Calculated properties

Calculations on orthorhombic NaScTi2O6 in Pmc2_1, No. 26 with HSE06, of the electrons alone, at long wavelengths yield a birefringence δ of 0.021 and a refr. index of 2.226.
Calculations on defect chalcopyrite HgIn2Te4 with HSE06 yield a calculated Eg of 1.29 eV. Measurements on it find a band gap of 0.86 eV.